Calculated properties

[r²SCAN] monoclinic Nb2HgO6 (C2/m, No. 12), (11-2) slab: surface energy = 0.61 J/m2
[r²SCAN] orthorhombic AlLa (Cmcm, No. 63): density = 5.18 g/cm³, energy above competing phases = -19 meV/atom, states at Fermi level = 0.35 per eV per atom; vs experiment: density 5.145 g/cm³ (X-ray density)
[r²SCAN] orthorhombic Be2MgSe3 (Cmc21, No. 36): energy of formation = -1.08 eV/atom
[r2SCAN+rVV10] tetragonal Nb3Te2 (I4/mmm, No. 139): density = 7.86 g/cm³, energy above competing phases = 0 meV/atom, cohesive energy = 5.48 eV/atom, states at Fermi level = 0.51 per eV per atom
[LDA] Mg14AlBi (P-6m2), (10-10) surface: surface energy = 0.67 J/m2
[r²SCAN] AgGa2Te3I (Cm): net moment = 0.00 μB/atom
[r2SCAN+U] orthorhombic NiDy2BaO5 (Immm, No. 71): shear modulus = 77 GPa, Young's modulus = 198 GPa
[r²SCAN] akimotoite (MgSiO3) (R-3, No. 148): net moment = 0.00 μB/atom
[r2SCAN+rVV10] zinc-blende ZnSe, (100) slab: surface energy = 0.73 J/m2; vs experiment: ZnSe (F-43m): surface energy 0.6 J/m² ((110) face, fracture energy, fracture experiments)
[r²SCAN] orthorhombic Cd2MgS3 (Cmc21, No. 36): density = 3.91 g/cm³, energy above competing phases = 8 meV/atom, cohesive energy = 3.21 eV/atom
[r²SCAN] Ni3PtSi4 (P21/m): density = 7.89 g/cm³, energy above competing phases = 6 meV/atom, cohesive energy = 5.32 eV/atom, states at Fermi level = 0.27 per eV per atom
[r2SCAN+rVV10] rhombohedral In3Te (R-3m, No. 166): bulk modulus = 40 GPa
[r²SCAN] In2SnS (I-42d), (001) surface: surface energy = 0.50 J/m2
[HSE] tetragonal Ba2OTe (P4/nmm, No. 129): calculated least direct gap = 2.65 eV, calculated band gap with spin-orbit coupling = 2.40 eV; vs experiment: optical gap 2.93 eV (for light polarised perpendicular to c, at an unstated temperature, by optical absorption, on a thin flake of a single crystal), band gap 2.93 eV (single crystal, optical absorption edge)
[HSE06+D3] orthorhombic BiSbSe3 (Pnma, No. 62): calculated band gap = 1.18 eV
[r2SCAN+rVV10] monoclinic Cd2Ge2Sb3P (C2, No. 5) (remark: the crystal is unstable): energy to give off solid Cd = -0.17 eV per Cd atom
[r²SCAN] half-Heusler IrZrAs: bulk modulus = 170 GPa
[r2SCAN+U] neodymium orthoferrite (FeNdO3) (remark: 4f moments left out): largest atomic moment = 3.93 μB, magnetisation = 0.00 T, lead of parallel spins over the best other order = -227 meV per magnetic atom; vs experiment: ordered moment 4.6 μB (orthorhombic perovskite, for Fe, neutron diffraction), saturation magnetisation 0.0062 T (orthoferrite, weak net moment)
[r2SCAN+rVV10] tetragonal GaMg2AgTe4 (I-4, No. 82): density = 4.81 g/cm³, energy above competing phases = 23 meV/atom, cohesive energy = 3.12 eV/atom
[AFQMC on cohesion (with the RPA's size correction)] rhombohedral InTlS2 (R-3m, No. 166): cohesive energy by AFQMC = 3.46 eV per atom, share of the cohesive energy that comes from correlation = 48.3 %
[r²SCAN] hexagonal V5Si3B (P63/mcm, No. 193): net moment = 0.00 μB/atom
[r²SCAN] monoclinic HfY3N4 (C2/m, No. 12): density = 7.60 g/cm³, energy above competing phases = 2 meV/atom, cohesive energy = 6.71 eV/atom, states at Fermi level = 0.15 per eV per atom
[r²SCAN] trigonal Ir2Ba4O9 (P321, No. 150): shear modulus = 34 GPa, Young's modulus = 90 GPa
[r²SCAN] UCo5 (R-3m), no spin: volume = 12.2 Å³/atom; vs experiment: UCo5 (R-3m): volume 13.32 Å³/atom (diffraction)
[r²SCAN] triclinic Mo3MgS4 (P-1, No. 2): energy of formation = -0.98 eV/atom
[r²SCAN] cubic Ru4Cu3O12 (Im-3, No. 204): energy of formation = -1.02 eV/atom
[G₀W₀@r2SCAN, before the exciton] BaSn3S4 (Pm): calculated band gap by G0W0, before the exciton = 1.51 eV
[r²SCAN] cubic Ru2Mg3 (P4132, No. 213): energy of formation = -0.14 eV/atom
[HSE] CaCrF6 (R-3): calculated band gap = 3.32 eV
[HSE] monoclinic In2Cs2As2O (C2/m, No. 12): calculated band gap = 1.76 eV
[r²SCAN] monoclinic NbFeBa4O8 (P21/c, No. 14), (100) slab: ionization energy = 2.42 eV
[HSE] triclinic VPbF6 (P-1, No. 2): calculated least direct gap = 3.09 eV